{"compound": "PbHgS2", "space_group": "R-3m", "system": "at 6 GPa", "method": "DFT-LDA", "unit-cell parameter a [Å]": 3.920, "cell parameter along the c axis [Å]": 18.66, "density [g/cm^3]": 9.471, "average nearest-neighbor distance ⟨d_NN⟩ [Å]": 2.710, "d_min(Pb–first shell) [Å]": 2.823, "maximum distance from Pb to its first-shell neighbors [Å]": 2.823}
{"compound": "sinoite (Si₂N₂O)", "system": "biaxially strained by -3% in the (001) plane", "method": "GW (G0W0 from PBE)", "calculated energy gap [eV]": 7.57}
{"compound": "KTiH3", "space_group": "Pm-3m", "method": "PET-OMat-S (machine-learned potential)", "remark": "not the ground state", "atomic volume [Å^3/atom]": 12.9}
{"compound": "PtS₂", "system": "ultrathin sheet, in-plane ε_xx = ε_yy = +2%", "method": "r2SCAN meta-GGA", "EA [eV]": 4.71}
{"compound": "monoclinic Cu₃ZnV₈O₁₆", "space_group": "C2", "method": "PBE+U", "net magnetization [μ_B/atom]": 0.04}
{"compound": "CuPt-ordered GaAlAs2", "space_group": "R3m", "system": "+1.5% uniaxial strain along [1-100]", "method": "DFT (PBE)", "E(ε) − E(0) [meV per atom]": 1.693, "uniaxial stress σ (positive in tension) [GPa]": 1.546}
{"compound": "orthorhombic ScPb₂TaO₆", "space_group": "Amm2", "system": "uniaxially strained by +0.5% along [001]", "method": "PBEsol0", "calculated smallest valence-to-conduction band gap at the same k-point [eV]": 4.536}
{"compound": "cubic Ag", "space_group": "Fm-3m", "method": "EAM (force field)", "atomic volume [Å^3/atom]": 17.1, "experiment": "volume = 17.06 Å³/atom (diffraction)"}